Relaxed structures from a DFT study of interstitial Ru in TiO2 (I41/amd)

They can include metastable forms and reference structures, such as a clean host or a free molecule. Learned potentials proposed many of the starting structures, and made any amorphous part.

A periodic cell (O96RuTi48, charge +6, atomic moments summing to 1.9 μB), relaxed in r2SCAN:
145
Lattice="0 -7.5551 9.58 0 7.5551 9.58 -11.3326 -7.5551 0" pbc="T T T"
O -3.754 -2.833 0.833
Ti -11.315 -8.509 1.238
Ti -7.46 -4.715 1.196
O -1.883 -0.863 1.617
O -5.633 -4.716 1.658
O -11.328 -8.513 3.194
O -7.538 -4.714 3.228
O -3.761 -4.715 3.242
O -3.765 -1.013 3.208
Ti -9.422 -8.484 3.596
Ti -9.36 -4.713 3.649
Ti -5.641 -4.714 3.646
Ti -1.871 -0.915 3.589
O -9.482 -6.599 3.993
O -5.68 -6.604 4.023
O -5.681 -2.825 4.022
O -1.858 -2.83 4.047
O -1.927 0.95 3.986
O -9.448 -8.489 5.584
O -9.449 -4.715 5.578
O -5.617 -4.715 5.624
O -5.688 -0.933 5.589
O -1.888 -0.928 5.602
O -1.89 2.838 5.556
O -1.914 -4.716 5.663
Ti -1.859 -2.809 5.946
Ti -9.409 -10.369 5.967
Ti -9.478 -6.615 5.977
Ti -5.733 -6.604 5.963
Ti -9.479 -2.814 5.978
Ti -5.737 -2.824 5.96
Ti -5.666 0.916 5.995
Ti -1.896 0.912 6.008
O -3.775 -6.692 6.436
O -7.58 -6.593 6.395
O -7.579 -2.839 6.396
O -0.013 -2.774 6.442
O -3.774 -2.738 6.435
O -3.781 0.979 6.413
O -0.024 0.975 6.399
O -0.022 4.7 6.399
O -9.395 -10.373 7.994
O -9.483 -6.625 7.977
O -5.731 -6.615 7.999
O -9.482 -2.806 7.978
O -5.73 -2.813 7.999
O -5.649 0.924 7.984
O -1.904 0.965 7.981
O -1.904 4.709 7.982
O -1.907 -6.432 8.096
O -1.906 -3.004 8.097
Ti -3.957 -6.778 8.305
Ti -3.955 -2.656 8.299
Ti -7.495 -10.375 8.414
Ti -11.163 -10.228 8.385
Ti -7.648 -6.613 8.398
Ti -7.647 -2.814 8.4
Ti -7.492 0.95 8.417
Ti -3.771 0.994 8.381
Ti -0.024 0.989 8.391
Ti -0.023 4.685 8.391
O -3.845 -4.713 8.725
O -0.007 -4.717 8.724
O -7.573 -8.491 8.805
O -3.766 -8.516 8.831
O -7.636 -4.715 8.788
Ti -1.879 -4.719 8.826
O -7.572 -0.939 8.806
O -3.763 -0.919 8.837
O -0.049 -0.906 8.788
O -3.799 2.838 8.84
O -0.019 2.837 8.818
O -0.05 6.583 8.787
O -11.238 -14.15 10.345
O -11.241 -10.393 10.345
O -7.492 -10.378 10.391
O -7.56 -6.593 10.38
O -3.811 -6.538 10.397
O -3.816 -2.899 10.408
O -7.553 -2.84 10.381
O -7.492 0.948 10.393
O -0.024 0.946 10.388
O -3.754 0.958 10.415
O -0.022 4.727 10.387
Ti -7.724 -4.718 10.734
O -1.915 -4.716 10.681
Ti -11.127 -12.273 10.835
Ti -11.314 -8.484 10.821
Ti -7.546 -8.492 10.784
Ru -3.965 -4.715 10.777
Ti -7.546 -0.942 10.784
Ti -3.763 2.844 10.846
Ti -0.05 2.835 10.807
Ti -3.762 -8.576 10.856
Ti -3.762 -0.846 10.855
O -5.708 -4.725 11.125
O -9.365 -12.269 11.194
O -9.432 -8.486 11.193
O -5.644 -8.429 11.191
O -9.491 -4.716 11.205
O -5.641 -1.004 11.19
O -1.884 -1.02 11.2
O -9.432 -0.95 11.191
O -1.894 2.837 11.246
O -3.751 -4.717 12.653
O -0.073 -4.715 12.687
O -11.327 -8.473 12.776
O -7.543 -8.499 12.778
O -7.553 -4.714 12.755
O -7.543 -0.929 12.777
O -3.764 -0.859 12.791
O -0.006 2.836 12.804
Ti -9.424 -8.496 13.177
Ti -5.675 -8.48 13.174
Ti -9.48 -4.714 13.225
Ti -1.873 -0.968 13.17
Ti -5.673 -0.945 13.174
Ti -1.883 2.835 13.226
Ti -5.776 -4.712 13.291
Ti -1.868 -4.718 13.293
O -9.48 -10.384 13.575
O -9.418 -6.602 13.595
O -5.599 -6.597 13.575
O -9.421 -2.827 13.594
O -5.598 -2.833 13.571
O -1.928 -2.829 13.568
O -1.859 0.948 13.628
O -9.448 -8.495 15.166
O -9.491 -4.713 15.183
O -5.715 -4.715 15.166
O -1.888 -0.952 15.187
O -5.687 -0.942 15.166
Ti -9.406 -6.612 15.548
Ti -1.864 0.925 15.528
Ti -5.67 -2.791 15.575
Ti -1.898 -2.794 15.592
O -7.548 -6.593 15.981
O -3.782 -2.857 15.992
O -7.55 -2.834 15.98
O -0.014 0.897 16.023
O -9.393 -6.615 17.575
O -5.651 -2.803 17.561
Ti -11.16 -6.761 17.963
Ti -3.773 -2.873 17.96
O -7.524 -4.715 18.392

A periodic cell (O96RuTi48, charge +5, atomic moments summing to 2.8 μB), relaxed in r2SCAN:
145
Lattice="0 -7.5551 9.58 0 7.5551 9.58 -11.3326 -7.5551 0" pbc="T T T"
O -3.754 -2.84 0.824
Ti -11.318 -8.511 1.244
Ti -7.45 -4.716 1.196
O -1.881 -0.884 1.623
O -5.628 -4.721 1.658
O -11.329 -8.52 3.202
O -7.532 -4.716 3.229
O -3.754 -4.72 3.24
O -3.767 -0.991 3.208
Ti -9.425 -8.485 3.602
Ti -9.357 -4.715 3.649
Ti -5.633 -4.715 3.649
Ti -1.875 -0.921 3.59
O -9.479 -6.599 3.997
O -5.671 -6.604 4.028
O -5.671 -2.828 4.027
O -1.87 -2.834 4.048
O -1.899 0.944 3.998
O -9.436 -8.491 5.59
O -9.443 -4.716 5.58
O -5.613 -4.716 5.625
O -5.676 -0.933 5.593
O -1.886 -0.936 5.61
O -1.873 2.834 5.574
O -1.894 -4.72 5.665
Ti -9.405 -10.375 5.969
Ti -9.459 -6.616 5.983
Ti -5.71 -6.608 5.973
Ti -9.461 -2.814 5.982
Ti -5.713 -2.821 5.97
Ti -1.876 -2.813 5.954
Ti -5.651 0.933 5.986
Ti -1.884 0.904 6.016
O -7.569 -6.59 6.399
O -7.569 -2.842 6.399
O -3.767 -2.761 6.45
O -0.008 -2.773 6.444
O -3.767 0.972 6.41
O -0.008 0.965 6.405
O -0.008 4.706 6.405
O -3.768 -6.677 6.45
O -9.387 -10.371 7.994
O -9.468 -6.62 7.982
O -5.723 -6.631 8.001
O -9.468 -2.815 7.982
O -5.723 -2.805 8
O -5.639 0.933 7.982
O -1.888 0.972 7.985
O -1.888 4.694 7.987
O -1.896 -6.441 8.094
O -1.896 -3.001 8.093
Ti -7.483 -10.378 8.409
Ti -11.156 -10.228 8.38
Ti -3.952 -6.79 8.355
Ti -7.631 -6.615 8.409
Ti -7.632 -2.814 8.408
Ti -3.952 -2.654 8.355
Ti -7.48 0.951 8.41
Ti -3.762 0.992 8.388
Ti -0.012 0.989 8.395
Ti -0.01 4.679 8.396
O -11.325 -12.275 8.718
O -3.827 -4.72 8.742
O -7.558 -8.497 8.805
O -3.742 -8.538 8.81
O -11.331 -4.721 8.826
O -7.594 -4.716 8.802
Ti -1.869 -4.721 8.802
O -7.557 -0.936 8.806
O -3.743 -0.906 8.814
O -0.04 -0.907 8.792
O -3.782 2.832 8.835
O -0.04 6.577 8.791
O -11.239 -14.153 10.344
O -11.24 -10.395 10.344
O -7.512 -10.386 10.386
O -7.575 -6.605 10.384
O -3.855 -6.614 10.377
O -7.573 -2.828 10.384
O -3.859 -2.829 10.379
O -0.006 0.944 10.394
O -7.513 0.953 10.386
O -3.753 0.952 10.406
O -0.004 4.724 10.394
O -1.896 -4.72 10.656
Ti -11.118 -12.274 10.83
Ti -11.318 -8.487 10.827
Ti -7.549 -8.497 10.788
Ti -7.652 -4.715 10.751
Ru -3.904 -4.72 10.777
Ti -7.55 -0.936 10.788
Ti -3.748 2.834 10.84
Ti -0.015 2.832 10.821
Ti -3.777 -8.55 10.853
Ti -3.779 -0.889 10.855
O -9.359 -12.272 11.197
O -9.436 -8.502 11.201
O -5.662 -8.496 11.204
O -9.46 -4.719 11.216
O -5.71 -4.722 11.173
O -1.882 -1.006 11.207
O -9.436 -0.936 11.2
O -5.662 -0.941 11.205
O -1.879 2.833 11.246
O -3.702 -4.718 12.659
O -0.065 -4.718 12.681
O -11.328 -8.472 12.783
O -7.549 -8.491 12.789
O -11.331 -4.72 12.808
O -7.55 -4.714 12.783
O -7.55 -0.94 12.789
O -3.768 -0.89 12.791
Ti -9.425 -8.497 13.182
Ti -5.679 -8.483 13.182
Ti -9.464 -4.715 13.217
Ti -5.75 -4.713 13.233
Ti -1.876 -0.967 13.171
Ti -5.68 -0.945 13.184
Ti -1.876 2.833 13.222
Ti -1.854 -4.72 13.315
O -9.477 -10.387 13.578
O -9.424 -6.603 13.599
O -5.602 -6.599 13.573
O -9.427 -2.828 13.598
O -5.603 -2.833 13.571
O -1.899 -2.829 13.58
O -1.869 0.946 13.63
O -9.436 -8.495 15.171
O -9.485 -4.715 15.189
O -5.674 -4.717 15.152
O -1.888 -0.95 15.193
O -5.677 -0.945 15.173
Ti -9.402 -6.609 15.55
Ti -1.876 0.924 15.535
Ti -5.655 -2.812 15.567
Ti -1.887 -2.791 15.6
O -7.539 -6.588 15.978
O -3.768 -2.859 15.99
O -7.54 -2.844 15.978
O -0.009 0.891 16.025
O -9.386 -6.619 17.575
O -5.641 -2.816 17.56
Ti -11.154 -6.767 17.96
Ti -3.762 -2.884 17.968
O -7.51 -4.716 18.388

A periodic cell (O48RuTi24, charge +4, net moment 2 μB), relaxed in HSE06 with forces of up to 0.22 eV/Å left:
73
Lattice="0 0 9.58 -7.5551 7.5551 0 -9.4438 -1.8888 4.79" pbc="T T T"
Ru -3.882 2.854 1.223
Ti -7.59 6.601 1.272
O -5.771 2.826 1.684
O -9.476 6.669 1.686
O -3.736 2.831 3.163
O -11.363 6.619 3.232
O -7.599 6.577 3.235
O -7.556 2.834 3.263
Ti -5.657 -0.901 3.646
Ti -9.329 2.956 3.642
Ti -9.457 6.614 3.637
Ti -5.685 2.858 3.653
O -9.511 0.94 4.003
O -1.906 0.932 4.117
O -5.655 0.961 4.072
O -9.521 4.739 4.051
O -5.675 4.715 4.064
O -13.239 4.753 4.068
O -9.376 -0.951 5.603
O -5.708 -0.936 5.626
O -13.318 2.836 5.624
O -9.413 2.825 5.596
O -5.646 2.838 5.625
O -9.497 6.583 5.65
Ti -1.899 0.842 6.027
O -11.327 0.941 5.959
Ti -5.653 0.962 6.008
Ti -5.757 4.731 6.018
Ti -9.295 0.927 6.071
Ti -9.502 4.678 6.06
Ti -13.276 4.77 6.078
O -3.807 0.873 6.517
O -7.542 0.97 6.458
O -15.154 4.712 6.472
O -11.386 4.681 6.476
O -7.608 4.705 6.451
O -9.571 0.936 7.946
O -13.267 4.744 8.031
O -9.51 4.682 8.014
O -5.779 4.764 8.027
O -5.776 0.891 8.055
O -1.948 1.136 8.146
Ti -4.008 0.783 8.429
Ti -15.159 4.715 8.432
Ti -11.403 4.702 8.423
Ti -7.676 4.692 8.439
Ti -7.646 0.913 8.5
Ti -11.379 0.94 8.613
O -3.906 2.836 8.719
O -7.658 6.588 8.843
O -7.643 -0.951 8.857
O -11.384 2.84 8.911
O -7.629 2.817 8.863
O -11.348 6.578 8.858
O -11.401 0.94 10.443
O -7.677 0.931 10.41
O -3.863 0.944 10.407
O -15.166 4.718 10.409
O -7.627 4.722 10.408
O -11.371 4.741 10.453
Ti -7.573 -0.973 10.815
Ti -7.616 2.849 10.793
Ti -11.39 2.917 10.825
Ti -11.36 6.614 10.88
O -5.712 -0.924 11.249
O -9.51 -1.007 11.296
O -13.261 2.915 11.298
O -9.515 2.884 11.3
O -7.558 -0.961 12.819
O -11.393 2.634 12.931
Ti -9.323 -1.083 13.231
Ti -13.459 2.999 13.194
Ti -11.435 0.939 13.71

A periodic cell (O48RuTi24, charge +3, net moment 1 μB), relaxed in HSE06:
73
Lattice="0 0 9.58 -7.5551 7.5551 0 -9.4438 -1.8888 4.79" pbc="T T T"
Ti -3.801 2.858 1.203
Ti -7.435 6.709 1.296
O -5.695 2.936 1.613
O -9.473 6.747 1.624
O -7.56 2.831 3.183
O -3.798 2.786 3.156
O -11.378 6.646 3.199
O -7.565 6.622 3.19
Ti -5.765 -0.928 3.646
Ti -9.427 2.814 3.579
Ti -5.671 2.829 3.593
Ti -9.491 6.644 3.665
O -9.45 0.943 4.019
O -5.725 0.945 4.011
O -1.893 0.95 4.018
O -13.198 4.724 4.018
O -9.447 4.728 4.011
O -5.63 4.728 4.012
O -9.38 -0.94 5.575
O -5.731 -0.944 5.572
O -13.197 2.83 5.561
O -9.467 2.834 5.566
O -5.635 2.839 5.573
O -9.468 6.612 5.574
Ti -13.217 4.721 5.931
Ti -9.424 4.695 5.92
Ti -5.595 4.713 5.939
Ti -9.451 0.969 6.015
Ti -5.689 0.955 5.991
Ti -1.933 0.971 6.005
O -11.345 0.916 6.398
O -7.562 0.999 6.428
O -3.8 0.953 6.401
O -15.097 4.66 6.399
O -11.351 4.718 6.394
O -7.537 4.693 6.384
O -5.665 0.848 7.972
O -9.459 0.979 7.975
O -1.915 0.989 7.965
O -9.441 4.592 7.961
O -13.262 4.79 7.976
O -5.62 4.754 7.957
Ti -11.48 4.632 8.287
Ti -7.405 4.619 8.275
Ti -11.352 0.927 8.358
Ti -7.559 0.926 8.382
Ti -3.806 0.989 8.368
Ti -15.142 4.728 8.443
O -7.607 -0.936 8.813
O -11.423 2.836 8.799
O -7.453 2.833 8.811
O -3.792 2.833 8.785
O -11.132 6.571 8.806
O -7.776 6.567 8.799
Ru -9.457 5.67 9.582
O -11.354 0.953 10.355
O -7.569 0.952 10.379
O -3.907 0.951 10.353
O -15.161 4.727 10.357
O -11.139 4.773 10.366
O -7.782 4.768 10.357
Ti -7.649 -0.941 10.777
Ti -11.312 2.791 10.78
Ti -7.555 2.794 10.797
Ti -11.51 6.72 10.891
O -5.741 -0.97 11.207
O -9.482 -0.913 11.204
O -9.445 2.796 11.2
O -13.189 2.917 11.179
O -11.322 2.808 12.75
O -7.615 -1.021 12.775
Ti -9.492 -0.895 13.173
Ti -13.155 2.836 13.176

A periodic cell (O48RuTi24, charge +2), relaxed in HSE06:
73
Lattice="0 0 9.58 -7.5551 7.5551 0 -9.4438 -1.8888 4.79" pbc="T T T"
Ti -3.796 2.855 1.199
Ti -7.476 6.697 1.3
O -5.692 2.913 1.612
O -9.474 6.715 1.705
O -7.559 2.838 3.183
O -3.795 2.793 3.159
O -11.391 6.649 3.22
O -7.549 6.63 3.213
Ti -5.75 -0.934 3.639
Ti -9.436 2.82 3.582
Ti -5.672 2.83 3.594
Ti -9.484 6.637 3.654
O -9.444 0.937 4.019
O -5.729 0.947 4.013
O -1.894 0.955 4.024
O -13.214 4.72 4.017
O -9.45 4.726 3.994
O -5.63 4.727 4.01
O -9.412 -0.945 5.577
O -5.731 -0.942 5.574
O -13.216 2.827 5.562
O -9.467 2.83 5.56
O -5.63 2.837 5.571
O -9.464 6.613 5.589
Ti -13.23 4.721 5.942
Ti -9.428 4.702 5.93
Ti -5.612 4.719 5.948
Ti -9.453 0.967 6.005
Ti -5.687 0.955 5.989
Ti -1.925 0.966 6.002
O -11.345 0.931 6.4
O -3.801 0.945 6.401
O -7.565 0.992 6.425
O -15.108 4.671 6.406
O -11.367 4.71 6.372
O -7.524 4.69 6.362
O -9.439 4.625 7.879
O -5.668 0.87 7.973
O -9.459 0.965 7.973
O -1.913 0.997 7.959
O -5.633 4.745 7.953
O -13.251 4.78 7.971
Ti -11.442 4.645 8.282
Ti -7.45 4.631 8.276
Ti -11.351 0.93 8.369
Ti -7.564 0.928 8.385
Ti -3.803 0.968 8.369
Ti -15.13 4.728 8.43
O -7.588 -0.932 8.813
O -11.391 2.842 8.797
O -7.488 2.837 8.807
O -3.792 2.829 8.79
O -11.158 6.577 8.791
O -7.751 6.57 8.787
Ru -9.457 5.67 9.582
O -3.871 0.946 10.357
O -11.36 0.959 10.355
O -7.568 0.955 10.375
O -15.146 4.73 10.358
O -11.163 4.771 10.377
O -7.755 4.761 10.371
Ti -7.627 -0.938 10.779
Ti -11.318 2.811 10.781
Ti -7.558 2.814 10.796
Ti -11.467 6.705 10.891
O -5.727 -0.963 11.21
O -9.475 -0.916 11.199
O -9.447 2.788 11.205
O -13.192 2.91 11.183
O -7.611 -1.013 12.772
O -11.329 2.812 12.755
Ti -9.488 -0.915 13.172
Ti -13.177 2.831 13.174

A periodic cell (O48RuTi24, charge +1, net moment 1 μB), relaxed in HSE06:
73
Lattice="0 0 9.58 -7.5551 7.5551 0 -9.4438 -1.8888 4.79" pbc="T T T"
Ti -3.767 2.853 1.195
Ti -7.494 6.672 1.192
O -9.441 6.754 1.503
O -5.632 2.767 1.633
O -7.566 2.822 3.156
O -3.768 2.859 3.179
O -11.317 6.622 3.154
O -7.567 6.607 3.152
Ti -5.675 -0.935 3.595
Ti -9.446 2.826 3.591
Ti -5.658 2.83 3.592
Ti -9.451 6.636 3.611
O -9.464 0.945 3.989
O -5.659 0.946 4.007
O -1.864 0.951 3.993
O -13.203 4.727 4.012
O -9.418 4.727 3.969
O -5.687 4.72 4.007
O -9.457 2.847 5.536
O -9.462 6.605 5.543
O -9.384 -0.905 5.553
O -5.661 -0.935 5.562
O -13.255 2.839 5.568
O -5.685 2.834 5.567
Ti -9.431 0.95 5.985
Ti -5.671 0.949 5.984
Ti -1.903 0.947 5.992
Ti -13.234 4.738 5.968
Ti -9.44 4.719 5.986
Ti -5.679 4.71 5.983
O -11.329 0.938 6.399
O -3.786 0.938 6.404
O -7.555 0.97 6.4
O -11.336 4.732 6.416
O -7.57 4.729 6.427
O -15.076 4.812 6.416
O -5.669 0.94 7.959
O -1.896 0.918 7.955
O -9.442 0.963 7.956
O -13.227 4.696 7.978
O -9.451 4.711 7.967
O -5.67 4.732 7.97
Ti -11.376 4.718 8.338
Ti -11.332 0.945 8.366
Ti -7.553 0.937 8.376
Ti -3.783 0.951 8.369
Ti -15.124 4.718 8.39
Ti -7.561 4.723 8.379
O -7.575 -0.951 8.791
O -7.555 2.849 8.815
O -3.757 2.838 8.789
O -11.326 2.85 8.819
O -11.35 6.587 8.815
O -7.577 6.599 8.818
O -11.416 0.914 10.346
O -7.498 0.914 10.337
O -3.822 0.968 10.338
O -15.116 4.717 10.358
O -11.424 4.718 10.474
O -7.346 4.725 10.474
Ti -7.575 -0.956 10.768
Ti -11.403 2.767 10.778
Ti -7.487 2.77 10.776
Ru -9.388 4.705 10.825
Ti -11.408 6.687 10.77
O -9.445 2.655 11.08
O -9.453 -0.916 11.187
O -5.69 -0.91 11.205
O -13.258 2.789 11.198
O -11.327 2.841 12.729
O -7.562 -0.966 12.756
Ti -9.443 -0.931 13.162
Ti -13.24 2.832 13.175

A periodic cell (O48RuTi24), relaxed in HSE06:
73
Lattice="0 0 9.58 -7.5551 7.5551 0 -9.4438 -1.8888 4.79" pbc="T T T"
Ti -3.764 2.85 1.193
Ti -7.483 6.69 1.194
O -9.438 6.777 1.489
O -5.638 2.787 1.626
O -7.555 6.609 3.147
O -7.564 2.823 3.151
O -3.772 2.852 3.176
O -11.324 6.607 3.151
Ti -9.455 2.88 3.537
Ti -9.432 6.562 3.541
Ti -5.673 -0.945 3.593
Ti -5.659 2.83 3.592
O -5.658 0.945 4.007
O -1.866 0.935 3.976
O -9.468 0.956 3.973
O -13.197 4.728 4.015
O -5.688 4.718 4.014
O -9.419 4.722 4.056
O -9.369 -0.895 5.548
O -9.459 2.838 5.531
O -9.458 6.61 5.534
O -5.661 -0.936 5.564
O -13.242 2.842 5.575
O -5.693 2.83 5.565
Ti -5.667 0.945 5.985
Ti -1.901 0.914 5.965
Ti -9.432 0.982 5.966
Ti -13.193 4.735 6.002
Ti -9.448 4.725 5.984
Ti -5.705 4.709 6.003
O -11.328 0.926 6.394
O -3.786 0.936 6.402
O -7.553 0.972 6.402
O -11.333 4.737 6.433
O -7.561 4.734 6.437
O -15.066 4.799 6.419
O -9.446 4.698 7.913
O -5.667 0.938 7.959
O -1.896 0.918 7.951
O -9.44 0.966 7.953
O -13.212 4.702 7.99
O -5.679 4.741 7.993
Ti -11.327 0.907 8.369
Ti -7.555 0.938 8.375
Ti -3.774 0.951 8.372
Ti -15.078 4.711 8.387
Ti -11.29 4.705 8.422
Ti -7.604 4.736 8.428
O -7.57 -0.951 8.793
O -11.321 2.834 8.819
O -7.546 2.843 8.817
O -3.756 2.841 8.793
O -11.33 6.601 8.817
O -7.581 6.612 8.82
O -11.413 0.901 10.339
O -7.509 0.917 10.341
O -3.833 0.974 10.34
O -15.099 4.715 10.364
O -11.496 4.714 10.479
O -7.39 4.732 10.486
Ti -7.571 -0.959 10.769
Ti -11.413 2.76 10.775
Ti -7.497 2.776 10.773
Ru -9.442 4.724 10.776
Ti -11.396 6.673 10.771
O -9.454 2.672 11.062
O -9.452 -0.919 11.182
O -5.696 -0.891 11.207
O -13.271 2.763 11.208
O -11.336 2.85 12.725
O -7.563 -0.968 12.755
Ti -9.447 -0.906 13.159
Ti -13.259 2.841 13.177

A periodic cell (O48RuTi24, charge +5, net moment 1 μB), relaxed in HSE06 with forces of up to 0.17 eV/Å left:
73
Lattice="0 0 9.58 -7.5551 7.5551 0 -9.4438 -1.8888 4.79" pbc="T T T"
Ru -3.947 2.855 1.268
Ti -7.583 6.6 1.271
O -5.758 2.808 1.685
O -9.472 6.676 1.68
O -7.561 2.834 3.245
O -3.768 2.82 3.16
O -11.357 6.602 3.232
O -7.592 6.59 3.228
Ti -5.647 -0.915 3.635
Ti -9.45 6.621 3.633
Ti -5.725 2.854 3.705
Ti -9.335 2.966 3.662
O -9.504 0.934 4.006
O -5.66 0.946 4.083
O -1.915 0.937 4.113
O -13.235 4.724 4.099
O -9.514 4.743 4.05
O -5.681 4.715 4.069
O -9.358 -0.959 5.602
O -5.709 -0.94 5.642
O -9.411 2.825 5.593
O -5.662 2.84 5.631
O -9.497 6.587 5.647
O -13.273 2.741 5.659
O -11.347 0.928 5.94
Ti -1.884 0.838 6.024
Ti -5.664 0.968 6.014
Ti -5.782 4.761 6.018
Ti -9.304 0.918 6.074
Ti -9.511 4.685 6.062
Ti -13.272 4.823 6.08
O -7.613 4.713 6.45
O -3.812 0.877 6.516
O -7.548 0.964 6.461
O -15.136 4.665 6.464
O -11.389 4.672 6.476
O -9.583 0.934 7.943
O -9.516 4.699 8.014
O -13.264 4.77 8.036
O -5.777 4.751 8.029
O -5.776 0.912 8.059
O -1.942 1.132 8.133
Ti -4.004 0.8 8.403
Ti -15.153 4.719 8.429
Ti -11.404 4.715 8.423
Ti -7.681 4.692 8.439
Ti -7.645 0.912 8.496
Ti -11.372 0.939 8.611
O -3.897 2.841 8.734
O -7.657 6.583 8.843
O -7.643 -0.948 8.854
O -11.402 2.844 8.905
O -7.662 2.816 8.857
O -11.353 6.6 8.879
O -11.397 0.946 10.438
O -7.665 0.937 10.409
O -3.825 1.016 10.415
O -15.155 4.725 10.41
O -7.615 4.713 10.408
O -11.364 4.748 10.458
Ti -7.566 -0.962 10.812
Ti -7.678 2.849 10.777
Ti -11.389 2.908 10.813
Ti -11.344 6.588 10.875
O -5.694 -0.894 11.249
O -9.501 -0.999 11.29
O -13.261 2.923 11.294
O -9.517 2.882 11.288
O -7.544 -0.986 12.812
O -11.384 2.629 12.921
Ti -9.309 -1.095 13.228
Ti -13.454 2.978 13.154
Ti -11.407 0.931 13.695

A periodic cell (O48RuTi24, charge +5, net moment 3 μB), relaxed in HSE06 with forces of up to 0.22 eV/Å left:
73
Lattice="0 0 9.58 -7.5551 7.5551 0 -9.4438 -1.8888 4.79" pbc="T T T"
Ru -3.939 2.856 1.222
Ti -7.593 6.601 1.281
O -5.732 2.821 1.646
O -9.48 6.676 1.689
O -3.714 2.837 3.113
O -7.53 2.842 3.24
O -11.358 6.609 3.238
O -7.599 6.575 3.238
Ti -5.648 -0.898 3.644
Ti -9.455 6.625 3.635
Ti -5.694 2.861 3.696
Ti -9.309 2.986 3.659
O -9.491 0.937 3.993
O -1.92 0.931 4.131
O -5.634 0.961 4.072
O -13.236 4.75 4.083
O -9.507 4.745 4.052
O -5.658 4.715 4.06
O -9.397 -0.95 5.598
O -5.708 -0.93 5.637
O -13.358 2.831 5.635
O -9.413 2.82 5.586
O -5.659 2.84 5.614
O -9.507 6.576 5.663
O -11.402 0.949 5.851
Ti -1.895 0.816 6.042
Ti -5.65 0.957 6.011
Ti -5.766 4.754 6.022
Ti -9.302 0.916 6.071
Ti -9.511 4.674 6.077
Ti -13.284 4.799 6.091
O -3.818 0.887 6.522
O -7.558 0.955 6.456
O -15.156 4.725 6.476
O -11.393 4.663 6.48
O -7.608 4.705 6.453
O -9.601 0.932 7.932
O -9.51 4.682 8.015
O -5.768 4.742 8.03
O -13.268 4.755 8.039
O -5.776 0.917 8.057
O -1.946 1.117 8.123
Ti -4.008 0.767 8.434
Ti -15.158 4.718 8.433
Ti -11.408 4.697 8.418
Ti -7.673 4.683 8.437
Ti -7.639 0.906 8.496
Ti -11.357 0.939 8.66
O -3.872 2.839 8.8
O -7.645 6.571 8.845
O -7.643 -0.948 8.857
O -11.404 2.839 8.919
O -7.66 2.812 8.861
O -11.349 6.578 8.861
O -7.663 0.932 10.409
O -3.89 0.943 10.409
O -15.162 4.719 10.415
O -7.61 4.716 10.412
O -11.377 0.942 10.475
O -11.37 4.742 10.459
Ti -7.57 -0.965 10.818
Ti -11.405 2.937 10.829
Ti -7.68 2.851 10.778
Ti -11.359 6.61 10.891
O -9.5 -1.021 11.297
O -5.71 -0.929 11.259
O -13.263 2.909 11.305
O -9.501 2.891 11.295
O -7.549 -0.968 12.825
O -11.376 2.655 12.909
Ti -9.307 -1.115 13.228
Ti -13.455 3.011 13.196
Ti -11.362 0.94 13.606

A periodic cell (O48RuTi24, charge +4, net moment 2 μB), relaxed in DD-RSH-CAM with forces of up to 0.13 eV/Å left:
73
Lattice="0 0 9.58 -7.5551 7.5551 0 -9.4438 -1.8888 4.79" pbc="T T T"
Ru -3.886 2.856 1.231
Ti -7.589 6.601 1.276
O -5.771 2.826 1.702
O -9.479 6.665 1.697
O -3.726 2.836 3.166
O -11.364 6.617 3.223
O -7.6 6.589 3.227
O -7.554 2.836 3.255
Ti -5.657 -0.906 3.65
Ti -9.317 2.967 3.644
Ti -9.459 6.615 3.637
Ti -5.68 2.854 3.656
O -9.507 0.939 3.999
O -1.914 0.932 4.142
O -5.658 0.957 4.084
O -13.254 4.749 4.078
O -9.506 4.744 4.063
O -5.683 4.714 4.075
O -9.383 -0.951 5.586
O -5.703 -0.938 5.618
O -13.33 2.836 5.615
O -9.408 2.826 5.584
O -5.652 2.837 5.616
O -9.5 6.581 5.643
O -11.336 0.943 5.881
Ti -1.906 0.832 6.037
Ti -5.662 0.957 6.009
Ti -5.755 4.73 6.016
Ti -9.304 0.927 6.06
Ti -9.499 4.681 6.067
Ti -13.275 4.766 6.082
O -3.816 0.873 6.529
O -7.555 0.955 6.468
O -15.154 4.718 6.484
O -11.386 4.677 6.488
O -7.608 4.709 6.463
O -9.594 0.933 7.921
O -5.779 0.908 8.047
O -13.267 4.734 8.021
O -9.507 4.693 8.008
O -5.773 4.745 8.017
O -1.946 1.131 8.135
Ti -4.019 0.785 8.436
Ti -15.159 4.714 8.434
Ti -11.401 4.708 8.424
Ti -7.671 4.687 8.44
Ti -7.648 0.914 8.494
Ti -11.384 0.942 8.643
O -3.876 2.834 8.732
O -7.637 -0.949 8.866
O -11.381 2.843 8.933
O -7.643 2.815 8.872
O -11.367 6.581 8.866
O -7.636 6.58 8.853
O -7.673 0.931 10.397
O -3.873 0.945 10.4
O -15.163 4.718 10.4
O -11.37 4.747 10.442
O -7.618 4.722 10.4
O -11.396 0.942 10.458
Ti -7.57 -0.972 10.812
Ti -7.614 2.847 10.794
Ti -11.387 2.933 10.832
Ti -11.364 6.62 10.881
O -9.511 -1.018 11.304
O -5.713 -0.93 11.261
O -13.258 2.919 11.309
O -9.51 2.895 11.311
O -7.556 -0.959 12.807
O -11.386 2.639 12.921
Ti -9.315 -1.097 13.227
Ti -13.463 2.997 13.199
Ti -11.406 0.94 13.663
